Computed values

Q: What does r2SCAN-L give for SrNiAgSi (space group R3m)?
A: The DOS near EF (about ±0.2 eV) is 0.479 states/eV per atom and the Fermi-surface average of vF is 5.530 10⁵ m/s.

Task: estimate the SCAN result for NbHfB2 (space group Amm2).
Answer: DOS near EF (about ±0.2 eV) 0.327 states/eV per atom and Fermi-surface average of vF 5.472 10⁵ m/s

Task: estimate the MS-PBEl result for Ni3B2 (space group Immm) (+2% [001] uniaxial strain, lateral dimensions fixed).
Answer: DOS near EF (about ±0.2 eV) 0.356 states/eV per atom

Task: estimate the WC result for NiRh2Al3 (space group P-3m1).
Answer: DOS near EF (about ±0.2 eV) 0.615 states/eV per atom

Q: What does r2SCAN0 give for C8H6O4S2W (space group P-1) (at 2 GPa)?
A: The theoretical bandgap is 3.2 eV.

Q: What does DFT (PBEsol) give for Mn8O (space group Fm-3m) (remark: doubtful)?
A: The DOS near EF (about ±0.2 eV) is 0.954 states/eV per atom, the DOS spin polarization near EF is 40.13 %, the polycrystalline shear modulus in the Voigt-Reuss-Hill approximation is 141.9 GPa, the E_Hill is 353.2 GPa, the elastic constant C11 is 374.0 GPa and the elastic constant C12 is 158.1 GPa.

Q: What does PBEsol+SOC give for Eu4Sb2O (space group I4/mmm) (+2.4% biaxial strain in the (001) plane) (remark: doubtful: the average over energy may be far from the value at the Fermi level itself, and can even change the other way)?
A: The DOS near EF (about ±0.2 eV) is 1.640 states/eV per atom.

Q: What does EAM (force field) give for Pd7Pb (space group Fm-3m)?
A: The polycrystalline shear modulus in the Voigt-Reuss-Hill approximation is 22.02 GPa, the E_Hill is 62.78 GPa, the elastic constant C11 is 152.7 GPa, the elastic constant C12 is 134.1 GPa, the elastic constant C44 is 38.70 GPa and the polycrystalline Poisson's ratio ν (Hill average) is 0.425.

Task: estimate the DFT (r2SCAN) result for Cs2CaMn2Te4 (space group C2/m) ((010)-plane biaxial strain: +2.4%, cell clamped out of plane) (remark: doubtful).
Answer: electron band mass 3.35 m0

Task: estimate the DD-r2SCANH result for MgMoO4 (space group I41/a).
Answer: theoretical Eg^dir 4.558 eV
In the lab, MgMoO4 (C2/m) shows a band gap of 4.97 eV (single crystal, optical absorption edge).

Task: estimate the DFT (r2SCAN) result for Mn6FeCo5 (space group Immm).
Answer: total magnetic moment per atom 1.9 Bohr magnetons per atom

Task: estimate the DFT (r2SCAN) result for Nb4W2Mo3 (space group P-3m1) (-0.5% isotropic strain within the (0001) plane).
Answer: out-of-plane strain ε⊥ for the (0001) orientation 0.577 %

Task: estimate the hybrid DFT (HSE06) result for ordered Ti2IrSi1.5Ge0.5 (space group Cm).
Answer: DOS near EF (about ±0.4 eV) 0.308 states/eV per atom

Task: estimate the DFT (PBEsol) result for LaAlSe2 (space group Cm) (at 3 GPa).
Answer: absorption edge at α = 10 μm⁻¹ 1.081 eV, reflectance at 589 nm 48.05 %, optical constant n at 589 nm 3.303, extinction coefficient at 589 nm 2.630, optical constant n at 193 nm 1.724 and extinction coefficient at 193 nm 2.432

Q: What does evGW0@r2SCAN give for C3HClS3 (space group P21/c)?
A: The theoretical Eg^dir is 4.254 eV.

Task: estimate the rev-vdW-DF2 result for CoSbS3 (space group C2/m).
Answer: ΔEf -0.3 eV atom⁻¹

Q: What does DFT (r2SCAN) give for ordered In0.25Ga0.75Sb0.75As0.25 (space group R3m) (-2% [11-20] uniaxial strain)?
A: The volume is 28 Å³ per atom.

Task: estimate the DFT (PBEsol) result for Ca3RhCu (space group P21/m) (+1.6% biaxial strain in the (100) plane).
Answer: strain energy 2.464 meV atom⁻¹ and direction-averaged in-plane stress σip (positive for tension) 1.105 GPa

Q: What does r2SCAN+D3(BJ) give for TiPt2S2Se4 (space group P-3m1)?
A: The volume is 21 Å³ per atom.

Task: estimate the hybrid DFT (HSE06) result for CaZnCdSO6 (space group R3).
Answer: reflectance at 589 nm 9.137 %, optical constant n at 589 nm 1.867, extinction coefficient at 589 nm 0.000, optical constant n at 193 nm 2.244 and extinction coefficient at 193 nm 0.261

Task: estimate the DFT (r2SCAN) result for Ir3Pt2Al5 (space group P4/mmm) (+1% biaxial strain in the (001) plane).
Answer: volume 14 Å³ per atom

Task: estimate the DFT (PBEsol) result for BaTa2O6 (space group C2/m).
Answer: ΔEf -3.0 eV atom⁻¹

Q: What does vdW-DF2 give for VAu6Ni (space group P4/mmm)?
A: The total magnetic moment per atom is 0.0 Bohr magnetons per atom.

Task: estimate the DFT-LDA result for Zr2SiC (space group P63/mmc).
Answer: DOS near EF (about ±0.2 eV) 0.369 states/eV per atom